{"formula": "CeCo3B2", "sg": "P6/mmm", "xc": "PBE0", "ΔEf [eV/atom]": -0.26}
{"formula": "filled skutterudite EuOs4Sb12", "xc": "r²SCAN+rVV10", "vL [km s⁻¹]": 4.39, "transverse acoustic velocity [km s⁻¹]": 2.41, "Debye temperature TD [K]": 276, "expt.": "Debye temperature = 304 K (filled skutterudite, single crystal, calorimetric, fitted together with an Einstein mode)"}
{"formula": "RuIn3", "sg": "P4_2/mnm", "case": "r2SCAN-optimized structure", "xc": "HSE06 hybrid DFT", "computed minimum direct band gap [eV]": 1.08}
{"formula": "cubic perovskite BaIrO3", "xc": "AM05", "Ir spin magnetic moment ms [Bohr magnetons]": 0.00}
{"formula": "CdFe2O4 spinel ferrite", "xc": "vdW-DF3-opt2", "ΔEf [eV/atom]": -1.29, "expt.": "formation enthalpy = -1069.8 kJ/mol"}
{"formula": "FeB-type HfSi", "xc": "revTPSS", "unit-cell parameter a [angstrom]": 6.828, "unit-cell parameter b [angstrom]": 3.758, "c [angstrom]": 5.206, "expt.": "a = 6.889, b = 3.772, c = 5.223 Å (diffraction, on the paper's own axes)"}
{"formula": "PrAlO3", "sg": "R-3c", "xc": "vdW-DF2", "G_iso [GPa]": 111, "polycrystalline elastic modulus E [GPa]": 274, "isotropic Poisson's ratio": 0.237, "c11 [GPa]": 330, "c12 [GPa]": 109, "c13 [GPa]": 78.4}
{"formula": "SrBi2Nb2O9", "sg": "Cmc21", "xc": "revPBE", "remark": "without LO-TO splitting", "highest-frequency Γ mode without LO–TO splitting [cm-1]": 831}
{"formula": "Bi4Ge3O12", "sg": "I-43d", "xc": "r²SCAN+D4", "unit-cell parameter a [angstrom]": 10.491, "expt.": "a = 10.52 Å"}
{"formula": "SrAuSi3", "sg": "I4mm", "xc": "r²SCAN+D4", "vL [km s⁻¹]": 4.95, "transverse acoustic velocity [km s⁻¹]": 2.74, "Debye temperature TD [K]": 338, "expt.": "Debye temperature = 410 K (BaNiSn3 type, polycrystal, calorimetric, specific heat)"}
{"formula": "TlCuSe2", "sg": "I-42d", "xc": "OFR2", "unit-cell parameter a [angstrom]": 5.847, "c [angstrom]": 11.760, "expt.": "a = 5.844, c = 11.65 Å (chalcopyrite, 298 K, low-temperature form)"}
{"formula": "A15 Nb3Au", "xc": "PBE0", "ΔEf [eV/atom]": -0.12}